DFT results

| Compound | Symmetry | Case | Functional | Remark | Result | observed |
|---|---|---|---|---|---|---|
| ZnV2O4 | I4_1/a | - | PBE+U | - | energy of formation -2.4 eV/atom | - |
| ordered HgS0.5Se0.5 | P-4m2 | - | DFT-PBE | - | bulk modulus 46 GPa | - |
| WVN2 | P-3m1 | - | DFT-PBE | - | density of states within about 0.2 eV of the Fermi level 0.506 states/eV per atom; mean Fermi velocity 4.833 10⁵ m/s | - |
| La4PdNiO8 | C2/m | at 1.5 GPa | DFT-HSE06 | not the ground state | largest spin moment on one atom 1.660 μB | - |
| Hf2Zr3C5 | R-3m | -1.5% uniaxial strain along [1-100], other dimensions held | DFT-PBEsol | - | density of states within about 0.2 eV of the Fermi level 0.148 states/eV per atom; energy relative to the unstrained cell 4.417 meV/atom; uniaxial stress, positive in tension -7.443 GPa | - |
| hexagonal CuSe | - | uniaxial [0001] strain of +0.8% | DFT-PBEsol | - | lattice constant a 3.964 Å; lattice constant c 17.34 Å; density 6.017 g/cm³; mean distance to the nearest neighbour 2.353 Å; shortest distance from Cu to its first shell of neighbours 2.289 Å; longest distance from Cu to its first shell of neighbours 2.456 Å | unstrained CuSe (B18, P63/mmc): a = 3.976, c = 17.243 Å; unstrained CuSe (klockmannite, P63/mmc): density = 6.122 g/cm³ (298 K, X-ray density) |
| ordered Ta0.75Nb0.25NO | Cm | +1% equibiaxial strain in (001) | DFT-PBEsol | doubtful | hole mass (harmonic mean over directions) 1.224 m_e | - |
| CaPbF4 | R-3m | - | r2SCAN+rVV10 | doubtful: it includes the strain energy of another functional's geometry | energy of formation -3.5 eV/atom | - |
| L12 PtNi3 | - | - | DFT-PBE | - | volume 12 Å³/atom | - |
| ordered NbZr0.5Ti0.5O4 | Pmm2 | - | revTPSS | - | calculated band gap 0.0 eV | - |
| LiNbSe3 | R-3c | - | DFT-r2SCAN | - | volume 23 Å³/atom | - |
| Cd2SeTe | R3m | - | HSE03 | - | calculated smallest direct gap 0.914 eV | - |
| CsNaF2 | R-3m | +1% biaxial strain in the (0001) plane | HSE06@PBE | - | calculated smallest direct gap 7.463 eV | - |
| Ru2SbS | Pmm2 | - | DFT (LDA) | - | density of states within about 0.2 eV of the Fermi level 0.538 states/eV per atom; mean Fermi velocity 3.592 10⁵ m/s | - |
| NiCuAl | P3m1 | - | DFT-r2SCAN | - | density of states within about 0.2 eV of the Fermi level 0.503 states/eV per atom; mean Fermi velocity 5.150 10⁵ m/s | - |
| AlGaCdS4 | - | two-dimensional structure, with the lattice vectors of AlGaMgS4 | optB88-vdW | doubtful | work function 6.6 eV | - |
| HfZrNbSe6 | P3m1 | - | rev-vdW-DF2 | - | energy of formation -1.2 eV/atom | - |
| C15 ZrMo2 | Fd-3m | - | r2SCAN+rVV10 | - | density of states within about 0.2 eV of the Fermi level 0.512 states/eV per atom | - |
| Hf4ZrN5 | R-3m | at 10 GPa | DFT-PBEsol | - | change in volume -3.205 % | - |
| ScAl3O6 | R3 | - | DFT (LDA) | - | mean electron mass 2.43 m_e | - |
| YIn2GaO6 | R3 | uniaxial [1-100] strain of -2% | DFT-HSE06 | - | calculated smallest direct gap 3.691 eV | - |
| CdHgBr4 | - | sheet, +3.2% uniaxial strain in its plane, at right angles to a shortest lattice vector | HSE06@PBE | - | calculated smallest direct gap 3.182 eV | - |
| CaH4ZnO4 | - | two-dimensional structure, isotropic in-plane strain of -1% | HSE06@PBE | - | ionization energy 5.9 eV | - |
| ordered Ge0.5Sn0.5O | P4mm | - | PET-OMat-S (machine-learned potential) | - | bulk modulus 36 GPa | - |
| NbMo7N8 | P3m1 | uniaxial [0001] strain of -3% | DFT (LDA) | - | density of states within about 0.4 eV of the Fermi level 0.425 states/eV per atom | - |
| Na3InF6 | Fm-3m | - | DFT-PBEsol | - | calculated smallest direct gap 4.849 eV | - |
| 3R-MoS2 | R3m | +1% equibiaxial strain in (0001) | DFT-r2SCAN | - | hole mass (harmonic mean over directions) 0.607 m_e | unstrained MoS2 (2H, P63/mmc): hole mass = 0.8 m_e (in the basal plane, 20 K, ARPES) |
| Be3InPSb2 | P-6m2 | - | DFT-r2SCAN | - | density of states within about 0.2 eV of the Fermi level 0.230 states/eV per atom | - |
| Sn2NCl | R-3m | - | PET-OMAD-S (machine-learned potential) | - | volume 20 Å³/atom | - |
| KTaO3 | Pm-3m | -1% equibiaxial strain in (001) | DFT-r2SCAN | - | volume 13 Å³/atom | unstrained KTaO3 (Pm-3m): volume = 12.69 Å³/atom (298 K, diffraction) |
| ordered Cd0.25Zn0.75O | Amm2 | +1% equibiaxial strain in (001) | HSE06@PBE | - | calculated band gap 1.8 eV | Cd0.25Zn0.75O (alloy, P63mc): band gap = 2.46 eV (film, near-band-edge luminescence) |
| TiSi2C3 | P3m1 | -4.5% equibiaxial strain in (0001) | PW91 | - | calculated band gap 0.8 eV | - |